Computed values

1. In$_2$PI [P-6m2, hexagonal], at 1 GPa: PBE+D2 (remark: doubtful) hole effective mass m$_h$* harmonically averaged over directions 0.726 m_e
2. SnSi5 [P21/m], +1% biaxial strain in the (001) plane: LDA strain energy 2.329 meV atom⁻¹, average of the two in-plane principal stresses (tension taken as positive) 1.744 GPa
3. InGaPAs [Pm, monoclinic], +1.2% biaxial strain in the (100) plane: PET-MAD-S 1.6+D3(BJ) (machine-learned potential) strain energy 2.006 meV atom⁻¹, average of the two in-plane principal stresses (tension taken as positive) 1.112 GPa
4. Ca3Sn2O7 [Cmcm]: PBEsol electron effective mass 0.42 m_e
5. Rb$_2$PbO$_3$ [Cmcm, orthorhombic], +0.8% uniaxial strain along [100]: HSE06@PBE calculated minimum direct band gap 2.793 eV
6. WSSe [P-6m2, hexagonal]: optB88-vdW calculated minimum direct band gap 0.959 eV [measured: WSSe (alloy, P63/mmc): optical gap 1.77 eV (1 layer, micro-photoluminescence peak)]
7. PbZrO$_3$ [Amm2, orthorhombic]: HSE06 calculated minimum direct band gap 3.982 eV
8. Ge$_2$HfTiO$_6$ [Fm-3m, cubic]: LDA electron effective mass 0.27 m_e
9. TiSi$_2$C$_3$ [P3m1, trigonal], -4.5% biaxial strain in the (0001) plane, other dimensions held: GLLB-SC electron effective mass 1.01 m_e
10. PtNi3Si4 [Pmc21], +2% uniaxial strain along [100]: PBE (remark: doubtful) strain energy 1.757 meV atom⁻¹
11. In2GaAlP4 [P-4m2]: LDA E$_{form}$ -0.3 eV per atom
12. Cd$_2$SeTe [R3m, rhombohedral], +1.5% biaxial strain in the (0001) plane: PBE a-axis lattice constant 4.604 Å, length of lattice vector c 43.86 Å, calculated density 5.338 g cm⁻³, average nearest-neighbour interatomic distance 2.756 Å, shortest Cd–X distance (X in the first shell) 2.685 Å, first-shell Cd bond distance (max.) 2.866 Å